Computed values

monoclinic B$_2$Al$_2$PSb$_2$As (C2) was studied in PET-OMAD-S (machine-learned potential), where its formation enthalpy equals 0.09 eV per atom.

monoclinic BiCaSe$_3$ (C2/m) was studied in DD-PBE0+SOC, where its calculated direct band gap equals 1.217 eV.

In the lab, unstrained Ni3Mn (Pm-3m) shows an ordered moment of 3.5 μB (for Mn, neutron diffraction). L12 Ni$_3$Mn (Pm-3m) (uniaxially strained by +2% along [001], zero transverse strain) was studied in TM, where its D(E) averaged from about 0.2 eV below to about 0.2 eV above E$_F$ equals 0.737 states/eV per atom, its mean Fermi speed equals 3.319 10⁵ m/s, its spin polarisation near the Fermi level equals 6.35 %, its largest local spin magnetic moment μ$_{spin}$ equals 3.350 Bohr magnetons, its energy relative to the unstrained structure equals 3.800 meV atom⁻¹ and its uniaxial tensile stress (negative in compression) equals 6.290 GPa.

Within HSE06, trigonal AlGaNP (P3m1) is found to have a formation enthalpy of -0.46 eV per atom.

Within MS1, tetragonal AlPd$_2$TiSr (I-4m2) is found to have a formation enthalpy of -0.58 eV per atom.

Within PET-MAD-S 1.6 (machine-learned potential), cubic GaNaFr$_2$F$_6$ (Fm-3m) is found to have an elastic stiffness c11 of 21.13 GPa, an elastic stiffness c12 of 47.20 GPa and an elastic stiffness c44 of 16.17 GPa.

trigonal LuY$_2$ScO$_6$ (P3m1) was studied in r2SCAN, where its conduction-band effective mass equals 1.25 m₀.

trigonal K$_6$O$_2$Se (P-31m) was studied in LDA, where its conduction-band effective mass equals 0.34 m₀.

Within r2SCAN+rVV10, monoclinic NiV (P2$_1$/m) (uniaxially strained by +1.6% along [010], zero transverse strain) is found to have a D(E) averaged from about 0.2 eV below to about 0.2 eV above E$_F$ of 1.175 states/eV per atom, a mean Fermi speed of 2.556 10⁵ m/s, an energy relative to the unstrained structure of 3.703 meV atom⁻¹ and a uniaxial tensile stress (negative in compression) of 6.170 GPa.

Within r2SCAN, Mg2PtO4 (Imma) is found to have a D$_{calc}$ of 6.597 g/cc, an average distance from each atom to its closest neighbor of 1.997 angstrom, a unit-cell parameter a of 5.935 angstrom, a b of 6.127 angstrom, a cell length c of 8.519 angstrom and a mean first-shell distance at the Mg site of 2.040 angstrom.

Within r2SCAN0, trigonal Zn$_2$BeTe$_3$ (P3m1) is found to have a calculated direct band gap of 3.779 eV.

B19 IrW (under biaxial strain of -2.25% in the (010) plane) was studied in LDA, where its D(E) averaged from about 0.2 eV below to about 0.2 eV above E$_F$ equals 0.592 states/eV per atom and its mean Fermi speed equals 5.923 10⁵ m/s.

monoclinic Pb$_2$MgI$_6$ (C2/m) (+1.5% uniaxial strain parallel to [010]) was studied in rVV10, where its average volume per atom equals 40.9 Å3/atom.

Within PET-OMAD-S (machine-learned potential), cubic SnIn$_7$Pt$_4$ (P-43m) is found to have a compression modulus of 98 GPa.

When unstrained MgGeP2 (sphalerite, F-43m) is measured, the band gap is 2.0 eV. tetragonal magnesium germanium phosphide (MgGeP$_2$) (I-42d) (under +0.75% shear between [100] and [001]) was studied in HSE06, where its calculated direct band gap equals 2.103 eV, its energy relative to the unstrained structure equals 0.196 meV atom⁻¹ and its shear stress τ equals 0.379 GPa.

stibnite Sb2S3 (Pnma) (+2% uniaxial strain along [001]) was studied in rVV10, where its wavenumber of the lowest-lying optical phonon at the Brillouin zone centre (negative if imaginary) equals 19.97 cm-1.

rhombohedral SrTlSCl (R3m) was studied in HSE06, where its calculated E$_{gap}$ equals 3.49 eV.

Hf2TaIr (P4/mmm) was studied in r2SCAN, where its ab-plane ρ × λ equals 8.772 10⁻¹⁶ Ω m² and its ρ$_{0λ}$ along c equals 23.46 10⁻¹⁶ Ω m².

trigonal Pd$_2$YBaP$_2$ (P-3m1) was studied in HSE06 (remark: without LO-TO splitting), where its maximum zone-center phonon frequency (no LO-TO splitting) equals 297 cm-1.

Within r2SCAN, rhombohedral Zn$_2$CdMgS$_4$ (R3m) is found to have a calculated direct band gap of 2.294 eV.

C15 Co$_2$Nb (under biaxial strain of +1% in the (001) plane) was studied in MACE-MPA-0 (machine-learned potential), where its energy relative to the unstrained structure equals 2.091 meV atom⁻¹ and its mean biaxial stress (tension positive) equals 2.601 GPa.

Within rev-vdW-DF2+U, spinel MgV2O4 (Fd-3m) (-1.6% uniaxial strain along [001]) (remark: not the ground state) is found to have a calculated E$_{gap}$ of 0.00 eV.

hexagonal Sc$_2$TeS (P6$_3$/mmc) (under biaxial strain of -1.2% in the (0001) plane) was studied in PBEsol, where its average volume per atom equals 19.9 Å3/atom.

Within LAK, tetragonal Cu$_3$Nb (I4/mmm) is found to have a calculated E$_{gap}$ of 0.00 eV.